r²SCAN run on Rb₂LiVO₄ (space group Fddd) finished: net magnetization = 0.00 Bohr magnetons per atom
r²SCAN run on ordered Ta₀.₅Nb₀.₅C (space group Fd3̄m) finished: ε_d of occupied Ta states = -5.18 eV
r²SCAN run on Co2Pt (space group Immm) finished: volume per atom = 12.5 Å³ per atom
PBE run on Rb₂Cu₂TiSe₄ (space group P4₂/mcm) finished: calculated density = 4.59 g/cm³, E_compound − E_competing phases = -148 meV per atom, crystal binding energy relative to isolated atoms = 3.67 eV atom⁻¹
a test of r²SCAN+U's magnetic order (no splitting calculated) run on calcite-type chromium orthoborate finished: mean AM spin splitting at the HSE06 level = 0.000 eV
HSE06 run on KBeAs (space group P2₁3) finished: calculated minimum vertical gap between the valence and conduction bands = 2.05 eV
r²SCAN run on triclinic cupric tungstate (space group P1̄) finished: largest atom-resolved magnetic moment = 0.68 Bohr magnetons, spontaneous magnetization = 0.00 T; vs expt.: ordered moment 0.67 μB (for Cu)
r²SCAN+U run on MnHfF₆ (space group Cmcm) finished: calculated density = 3.79 g/cm³; vs expt.: MnHfF6 (Fm-3m): density 4.25 g/cm³ (X-ray density, X-ray powder diffraction)
r²SCAN run on Na2RuNbO6 (space group R-3) finished: ΔE_f = -2.07 eV atom⁻¹
r²SCAN+rVV10 run on Lu₂MgSe₄ (space group P4₁22) finished: ΔE_f = -1.90 eV atom⁻¹
r²SCAN run on Cs₂NbOBr₅ (space group Cmcm) finished: volume per atom = 34.3 Å³ per atom
r²SCAN+rVV10 run on Ga₂HfSe₄ (space group R3m) finished: calculated density = 6.07 g/cm³, E_compound − E_competing phases = 0 meV per atom, crystal binding energy relative to isolated atoms = 4.41 eV atom⁻¹
r²SCAN run on ReOs3B2 (space group P3m1) finished: ΔE_f = -0.17 eV atom⁻¹
r²SCAN run on V₂ReN₂ (space group I4/mmm) finished: net magnetization = 0.00 Bohr magnetons per atom
HSE06 run on RbLaTe₄ (space group P4/nbm) finished: calculated energy gap = 1.00 eV
HSE06 run on BaTiF₆ (barium fluorotitanate) (space group P4₂/mcm) finished: calculated energy gap = 7.00 eV